Calculated properties

PBEsol on HSE06 bands + SOC run on ordered CaS₀.₅Se₀.₅ (P4/mmm), under biaxial strain of +0.75% in the (001) plane finished: one-third of the trace of the electron mobility tensor at 300 K = 62.92 cm² V⁻¹ s⁻¹, mean μe in the strained plane at 300 K = 65.24 cm² V⁻¹ s⁻¹, μe at 300 K (⊥ strained plane) = 58.27 cm² V⁻¹ s⁻¹
PBEsol on HSE06 bands + SOC run on BeO (P42/mnm), +1% biaxial strain in the (110) plane finished: one-third of the trace of the electron mobility tensor at 300 K = 432.0 cm² V⁻¹ s⁻¹, mean μe in the strained plane at 300 K = 445.2 cm² V⁻¹ s⁻¹, μe at 300 K (⊥ strained plane) = 405.6 cm² V⁻¹ s⁻¹
PBEsol on HSE06 bands + SOC run on tetragonal rutile tin(IV) oxide, +2.4% uniaxial strain parallel to [001] finished: one-third of the trace of the electron mobility tensor at 300 K = 405.6 cm² V⁻¹ s⁻¹, electron mobility along the stress direction at 300 K = 514.2 cm² V⁻¹ s⁻¹, average electron mobility perpendicular to the stress at 300 K = 351.2 cm² V⁻¹ s⁻¹ [expt.: SnO2 (P42/mnm): electron mobility = 260 cm²/(V s) (single crystal, undoped)]
PBEsol on HSE06 bands + SOC run on ZnTe (zinc telluride) (R3̄m) finished: one-third of the trace of the electron mobility tensor at 300 K = 338.9 cm² V⁻¹ s⁻¹, 300 K electron mobility parallel to the basal plane = 506.4 cm² V⁻¹ s⁻¹, c-axis electron mobility at 300 K = 4.081 cm² V⁻¹ s⁻¹, μh (300 K, directional average) = 129.7 cm² V⁻¹ s⁻¹, hole mobility in the ab plane at 300 K = 85.66 cm² V⁻¹ s⁻¹, μh,c (300 K) = 217.8 cm² V⁻¹ s⁻¹ [expt.: ZnTe (F-43m): hole mobility = 100 cm²/(V s) (298 K); ZnTe (phase not stated): electron mobility = 340 cm²/(V s) (single crystal, n-type, strongly illuminated); ZnTe (zinc blende, F-43m): hole mobility = 100 cm²/(V s) (approximate); ZnTe (zincblende, F-43m): electron mobility = 340 cm²/(V s) (300 K)]
PBEsol on HSE06 bands + SOC run on InGaZnO₄ (indium gallium zinc oxide) (R3m) finished: one-third of the trace of the electron mobility tensor at 300 K = 324.9 cm² V⁻¹ s⁻¹, 300 K electron mobility parallel to the basal plane = 342.8 cm² V⁻¹ s⁻¹, c-axis electron mobility at 300 K = 289.1 cm² V⁻¹ s⁻¹ [expt.: InGaZnO4 (amorphous): electron mobility = 20.8 cm²/(V s) (7.7e+19 carriers per cm³, 298 K, Hall mobility, n-type, nominal target composition, film Zn content differs, van der Pauw), electron mobility = 15 cm²/(V s) (Hall mobility, high-quality film, as deposited, 3-5e19 carriers per cm3)]
PBEsol on HSE06 bands + SOC run on GaAl2N3 (I4/mmm), -0.8% biaxial strain in the (001) plane finished: one-third of the trace of the electron mobility tensor at 300 K = 298.0 cm² V⁻¹ s⁻¹, mean μe in the strained plane at 300 K = 332.3 cm² V⁻¹ s⁻¹, μe at 300 K (⊥ strained plane) = 229.4 cm² V⁻¹ s⁻¹, μh (300 K, directional average) = 114.9 cm² V⁻¹ s⁻¹, 300 K average hole mobility in the plane of the applied strain = 105.1 cm² V⁻¹ s⁻¹, out-of-plane hole mobility at 300 K (normal to the strain plane) = 134.4 cm² V⁻¹ s⁻¹
PBEsol on HSE06 bands + SOC run on SnPtYLi (F4̄3m) finished: one-third of the trace of the electron mobility tensor at 300 K = 32.75 cm² V⁻¹ s⁻¹, μh (300 K, directional average) = 200.8 cm² V⁻¹ s⁻¹
PBEsol on HSE06 bands + SOC run on ZnMgSSe (R3m), under biaxial strain of -1.6% in the (101̄0) plane finished: one-third of the trace of the electron mobility tensor at 300 K = 436.9 cm² V⁻¹ s⁻¹, mean μe in the strained plane at 300 K = 418.5 cm² V⁻¹ s⁻¹, μe at 300 K (⊥ strained plane) = 473.6 cm² V⁻¹ s⁻¹, μh (300 K, directional average) = 53.15 cm² V⁻¹ s⁻¹, 300 K average hole mobility in the plane of the applied strain = 58.14 cm² V⁻¹ s⁻¹, out-of-plane hole mobility at 300 K (normal to the strain plane) = 43.16 cm² V⁻¹ s⁻¹
PBEsol on HSE06 bands + SOC run on ordered Sc₀.₅In₀.₅N (R3m), +0.75% uniaxial strain parallel to [0001] finished: one-third of the trace of the electron mobility tensor at 300 K = 918.4 cm² V⁻¹ s⁻¹, electron mobility along the stress direction at 300 K = 719.1 cm² V⁻¹ s⁻¹, average electron mobility perpendicular to the stress at 300 K = 1018 cm² V⁻¹ s⁻¹, μh (300 K, directional average) = 27.45 cm² V⁻¹ s⁻¹, μp (∥ stress, 300 K) = 4.861 cm² V⁻¹ s⁻¹, average μh normal to the stress axis at 300 K = 38.74 cm² V⁻¹ s⁻¹
PBEsol on HSE06 bands + SOC run on GaScCO (R3̄m) finished: one-third of the trace of the electron mobility tensor at 300 K = 62.41 cm² V⁻¹ s⁻¹, 300 K electron mobility parallel to the basal plane = 93.59 cm² V⁻¹ s⁻¹, c-axis electron mobility at 300 K = 0.067 cm² V⁻¹ s⁻¹, μh (300 K, directional average) = 188.5 cm² V⁻¹ s⁻¹, hole mobility in the ab plane at 300 K = 280.4 cm² V⁻¹ s⁻¹
PBEsol on HSE06 bands + SOC run on γ-indium(II) selenide (R3m), under biaxial strain of -1.2% in the (0001) plane finished: one-third of the trace of the electron mobility tensor at 300 K = 976.7 cm² V⁻¹ s⁻¹, mean μe in the strained plane at 300 K = 827.5 cm² V⁻¹ s⁻¹, μe at 300 K (⊥ strained plane) = 1275 cm² V⁻¹ s⁻¹, μh (300 K, directional average) = 101.1 cm² V⁻¹ s⁻¹, 300 K average hole mobility in the plane of the applied strain = 29.86 cm² V⁻¹ s⁻¹, out-of-plane hole mobility at 300 K (normal to the strain plane) = 243.5 cm² V⁻¹ s⁻¹ [expt.: InSe (R3m): electron mobility = 1390 cm²/(V s) (3.2e+14 carriers per cm³, in the basal plane, 295 K, Hall mobility, Hall effect); unstrained InSe (phase not stated): hole mobility = 5 cm²/(V s)]
PBEsol on HSE06 bands + SOC run on ScAsO₄ (scandium orthoarsenate) (Cmmm) finished: one-third of the trace of the electron mobility tensor at 300 K = 213.2 cm² V⁻¹ s⁻¹
PBEsol on HSE06 bands + SOC run on AgScS₂ (P3m1) finished: one-third of the trace of the electron mobility tensor at 300 K = 21.41 cm² V⁻¹ s⁻¹, 300 K electron mobility parallel to the basal plane = 21.88 cm² V⁻¹ s⁻¹, c-axis electron mobility at 300 K = 20.47 cm² V⁻¹ s⁻¹
PBEsol on HSE06 bands + SOC run on Al₃InN₃P (Pm), under biaxial strain of -0.75% in the (001) plane finished: one-third of the trace of the electron mobility tensor at 300 K = 689.8 cm² V⁻¹ s⁻¹, mean μe in the strained plane at 300 K = 694.0 cm² V⁻¹ s⁻¹, μe at 300 K (⊥ strained plane) = 681.3 cm² V⁻¹ s⁻¹, μh (300 K, directional average) = 78.39 cm² V⁻¹ s⁻¹, 300 K average hole mobility in the plane of the applied strain = 111.0 cm² V⁻¹ s⁻¹, out-of-plane hole mobility at 300 K (normal to the strain plane) = 13.09 cm² V⁻¹ s⁻¹
PBEsol on HSE06 bands + SOC run on InScY₂N₄ (Pmmm) finished: one-third of the trace of the electron mobility tensor at 300 K = 320.9 cm² V⁻¹ s⁻¹
PBEsol on HSE06 bands + SOC run on GaBP₂ (P3m1), under biaxial strain of +2.4% in the (101̄0) plane finished: one-third of the trace of the electron mobility tensor at 300 K = 682.4 cm² V⁻¹ s⁻¹, mean μe in the strained plane at 300 K = 852.6 cm² V⁻¹ s⁻¹, μh (300 K, directional average) = 688.0 cm² V⁻¹ s⁻¹, 300 K average hole mobility in the plane of the applied strain = 376.0 cm² V⁻¹ s⁻¹, out-of-plane hole mobility at 300 K (normal to the strain plane) = 1312 cm² V⁻¹ s⁻¹
PBEsol on HSE06 bands + SOC run on Na2Li2SrP2 (R-3m) finished: one-third of the trace of the electron mobility tensor at 300 K = 68.08 cm² V⁻¹ s⁻¹, 300 K electron mobility parallel to the basal plane = 58.31 cm² V⁻¹ s⁻¹, c-axis electron mobility at 300 K = 87.62 cm² V⁻¹ s⁻¹, μh (300 K, directional average) = 25.14 cm² V⁻¹ s⁻¹, hole mobility in the ab plane at 300 K = 37.45 cm² V⁻¹ s⁻¹, μh,c (300 K) = 0.525 cm² V⁻¹ s⁻¹
PBEsol on HSE06 bands + SOC run on chalcopyrite zinc silicon nitride, at p = 2.5 GPa finished: one-third of the trace of the electron mobility tensor at 300 K = 409.6 cm² V⁻¹ s⁻¹, 300 K electron mobility parallel to the basal plane = 459.7 cm² V⁻¹ s⁻¹, c-axis electron mobility at 300 K = 309.4 cm² V⁻¹ s⁻¹, μh (300 K, directional average) = 47.02 cm² V⁻¹ s⁻¹, hole mobility in the ab plane at 300 K = 48.21 cm² V⁻¹ s⁻¹, μh,c (300 K) = 44.65 cm² V⁻¹ s⁻¹
PBEsol on HSE06 bands + SOC run on GaAl2As3 (I-4m2), -1% uniaxial strain along [001] finished: one-third of the trace of the electron mobility tensor at 300 K = 440.4 cm² V⁻¹ s⁻¹, electron mobility along the stress direction at 300 K = 210.4 cm² V⁻¹ s⁻¹, average electron mobility perpendicular to the stress at 300 K = 555.4 cm² V⁻¹ s⁻¹, μh (300 K, directional average) = 284.1 cm² V⁻¹ s⁻¹, μp (∥ stress, 300 K) = 332.5 cm² V⁻¹ s⁻¹, average μh normal to the stress axis at 300 K = 259.9 cm² V⁻¹ s⁻¹
PBEsol on HSE06 bands + SOC run on ordered Ga₀.₅Al₀.₅N (R3̄m), at p = 12 GPa finished: one-third of the trace of the electron mobility tensor at 300 K = 622.3 cm² V⁻¹ s⁻¹, 300 K electron mobility parallel to the basal plane = 588.3 cm² V⁻¹ s⁻¹, c-axis electron mobility at 300 K = 690.5 cm² V⁻¹ s⁻¹, μh (300 K, directional average) = 48.11 cm² V⁻¹ s⁻¹, hole mobility in the ab plane at 300 K = 48.53 cm² V⁻¹ s⁻¹, μh,c (300 K) = 47.26 cm² V⁻¹ s⁻¹ [expt.: Ga0.5Al0.5N (alloy, P63mc): electron mobility = 74 cm²/(V s) (film, 4.4e+18 carriers per cm³, n-type, Si-In co-doped), electron mobility = 33.6 cm²/(V s) (film, doped, 1.4e+18 carriers per cm³, 295 K, Hall mobility, van der Pauw Hall effect); Ga0.5Al0.5N (alloy, wurtzite, P63mc): hole mobility = 2.7 cm²/(V s) (film, 2.2e+17 carriers per cm³, p-type, Mg-doped, on AlN/sapphire template)]
PBEsol on HSE06 bands + SOC run on ordered Mg₀.₇₅Cd₀.₂₅O (P4̄3m) finished: one-third of the trace of the electron mobility tensor at 300 K = 170.1 cm² V⁻¹ s⁻¹
PBEsol on HSE06 bands + SOC run on c-boron monophosphide, +2% uniaxial strain parallel to [110] finished: one-third of the trace of the electron mobility tensor at 300 K = 1143 cm² V⁻¹ s⁻¹, electron mobility along the stress direction at 300 K = 2074 cm² V⁻¹ s⁻¹, average electron mobility perpendicular to the stress at 300 K = 677.1 cm² V⁻¹ s⁻¹, μh (300 K, directional average) = 2454 cm² V⁻¹ s⁻¹, μp (∥ stress, 300 K) = 2804 cm² V⁻¹ s⁻¹, average μh normal to the stress axis at 300 K = 2279 cm² V⁻¹ s⁻¹ [expt.: unstrained BP (F-43m): hole mobility = 70 cm²/(V s) (300 K); unstrained BP (zincblende, F-43m): electron mobility = 120 cm²/(V s) (300 K, drift mobility)]
PBEsol on HSE06 bands + SOC run on B₂PAs (I4̄2d) finished: one-third of the trace of the electron mobility tensor at 300 K = 1631 cm² V⁻¹ s⁻¹, 300 K electron mobility parallel to the basal plane = 2219 cm² V⁻¹ s⁻¹, c-axis electron mobility at 300 K = 455.3 cm² V⁻¹ s⁻¹, mean μe in the strained plane at 300 K = 1337 cm² V⁻¹ s⁻¹, μe at 300 K (⊥ strained plane) = 2219 cm² V⁻¹ s⁻¹, μh (300 K, directional average) = 1310 cm² V⁻¹ s⁻¹
PBEsol on HSE06 bands + SOC run on ZrRuTe (F-43m) finished: one-third of the trace of the electron mobility tensor at 300 K = 157.5 cm² V⁻¹ s⁻¹, electron mobility along the stress direction at 300 K = 157.5 cm² V⁻¹ s⁻¹, average electron mobility perpendicular to the stress at 300 K = 157.5 cm² V⁻¹ s⁻¹, μh (300 K, directional average) = 90.41 cm² V⁻¹ s⁻¹, μp (∥ stress, 300 K) = 90.41 cm² V⁻¹ s⁻¹, average μh normal to the stress axis at 300 K = 90.41 cm² V⁻¹ s⁻¹